## cubic LaH₂
r2SCAN results
formation energy: -0.74 eV per atom
experiment: formation enthalpy = -208 kJ/mol (298 K)

## pyrite-type PdS₂
r2SCAN results
formation energy: -0.27 eV per atom
experiment: PdS2 (Pbca): formation enthalpy = -81 kJ/mol (298 K, thermochemical tables)

## RbPtP (P2₁3)
r2SCAN results
formation energy: -0.68 eV per atom

## SrAlSi (P6̄m2)
r2SCAN+rVV10 results
formation energy: -0.48 eV per atom

## LaBiSb₂O₈ (C2)
r2SCAN results
formation energy: -2.03 eV per atom

## K2PuCl6 (C2/m)
r2SCAN+rVV10 results
formation energy: -2.25 eV per atom

## KAcSn₂O₆ (R32)
r2SCAN results
formation energy: -2.35 eV per atom

## Na₃SbS₃ (R3m)
r2SCAN+rVV10 results
formation energy: -0.96 eV per atom